Compound  Symmetry  System  lab value  Theory  Remark  Result
Ag4CdCu  C2/m  -  -  DFT-PBEsol  -  bulk modulus K 117 GPa
Br6K3Lu  R3  -  -  DFT (LDA)  -  calculated lowest direct bandgap 4.224 eV
Mg4Sr  Fmmm  -  -  DFT-r2SCAN  -  unit cell dimension a 6.588 angstrom; unit cell dimension b 6.595 angstrom; cell length c 13.75 angstrom; calculated density 2.056 g/cm3; average nearest-neighbour interatomic distance 3.120 angstrom; mean bond length at the Mg site for 4-fold coordination 3.034 angstrom
CaO4Ru  I4_1/a  -1% biaxial strain parallel to (001)  -  optB88-vdW  doubtful: the gap is so narrow that the bands may be crossed or inverted  calculated band gap 0.1 eV
CrMo3V4  Fmmm  -  -  DFT-PBEsol  -  wavenumber of the lowest-lying optical phonon at the Brillouin zone centre (negative if imaginary) 173.5 1/cm
AgAsO3  C2/m  -  AgAsO3 (Pca21): volume = 13.57 Å³/atom (diffraction)  HISS  -  volume 12 Å3/atom
CaCuGe2Zn  I-4m2  -  -  LAK  -  enthalpy of formation -0.3 eV per atom
YZr3  Pmm2  -  -  r²SCAN+D3(BJ)  -  calculated band gap 0.0 eV
Ag3Cl4Cu  I-42m  +2.4% biaxial strain parallel to (100)  -  MACE-MPA-0 (machine-learned potential)  -  strain energy E_s 1.316 meV atom⁻¹; average in-plane stress (σ_xx + σ_yy)/2 (tensile > 0) 0.359 GPa
Ni3SiZn3  R-3m  -  -  DFT-PBEsol  -  bulk resistivity at room temperature 19 uOhm cm
w-BN  P6_3mc  -  BN (F-43m): volume = 5.91 Å³/atom (diffraction)  DFT-r2SCAN  -  volume 6 Å3/atom
AgInSe2  R3m  -  -  DFT-r2SCAN  -  density of electronic states g(E) within roughly 0.2 eV on either side of the Fermi level 0.156 states/eV per atom; Fermi velocity averaged over the Fermi surface 2.850 10⁵ m/s; energy relative to the I-42d phase 83.35 meV atom⁻¹
GeSi4Sn  P3m1  under 2 GPa pressure  -  r²SCAN+rVV10  -  calculated lowest direct bandgap 0.581 eV
BrMgSbTe2  C2/m  -  -  DFT-HSE06  -  enthalpy of formation -0.7 eV per atom
As2GeO8Sr  C2/m  -  -  CAM-B3LYP  -  Debye temperature Θ_D from the average sound velocity 464.4 K
Ca2MgPAs  Cmc21  +0.8% biaxial strain in the (010) plane  -  DFT-r2SCAN  -  ε_s 15
Cd3Mg2S4Se  R3m  -  -  MACE-MPA-0 (machine-learned potential)  without LO-TO splitting  maximum zone-center phonon frequency (no LO-TO splitting) 348 1/cm
LaYSbC2  I4mm  -  -  DFT-PBEsol  doubtful  density of electronic states g(E) within roughly 0.2 eV on either side of the Fermi level 0.372 states/eV per atom
CaS3Sn2  I4/mmm  -  -  PET-OMAD-S (machine-learned potential)  without LO-TO splitting  maximum zone-center phonon frequency (no LO-TO splitting) 224 1/cm
ordered AlAs0.5Sb0.5  P-4m2  -  -  r²SCANh  -  calculated lowest direct bandgap 1.508 eV
CsF6RbTe  P3  +1% biaxial strain parallel to (0001)  -  DFT-PBEsol  -  wavenumber of the lowest-lying optical phonon at the Brillouin zone centre (negative if imaginary) 36.53 1/cm; orientationally averaged electronic relative permittivity ε_r,∞ 2.462; n_avg (long-wavelength limit, mean over directions) 1.569; Δn (n_e − n_o) -0.053
Cd2HgZnTe4  Pm  -  -  PET-OMat-S (machine-learned potential)  -  volume 35 Å3/atom
Os2SiTi  Fm-3m  -  -  DFT-PBEsol  without LO-TO splitting  maximum zone-center phonon frequency (no LO-TO splitting) 303 1/cm
Br2OS  P2_1/m  -  -  PBEsol+D3(BJ)  -  enthalpy of formation -0.7 eV per atom
Au2ZnGa2  P-3m1  -  -  HSE12s  -  volume 18 Å3/atom
ordered MgAs0.5P1.5  C2  -  -  DFT-PBEsol  -  calculated band gap 1.0 eV
Mg2P3SbSn2  C2  -  -  DFT-PBEsol  -  transverse acoustic velocity v_T in polycrystalline form 2.419 km/s; Debye temperature Θ_D from the average sound velocity 269.1 K
K2TlVSe4  I-42m  -  -  PET-OMat-S+D3(BJ) (machine-learned potential)  -  elastic stiffness constant C11 40.97 GPa; elastic stiffness constant C12 10.08 GPa; elastic stiffness constant C13 9.87 GPa; elastic stiffness constant C33 55.64 GPa; elastic stiffness constant C44 -1.44 GPa
AuLaSeTe  R-3m  -  -  mBEEF  -  enthalpy of formation -1.3 eV per atom
Rh2Sb  P6_3/mmc  -  -  DFT-PBEsol  -  bulk resistivity at room temperature 33 uOhm cm
CsMg4Sb3  P4/mmm  -  -  DFT-PBEsol  doubtful  ε_s 15
Br2Sn  C2/m  under 8 GPa pressure  -  DFT (LDA)  -  wavenumber of the lowest-lying optical phonon at the Brillouin zone centre (negative if imaginary) 42.69 1/cm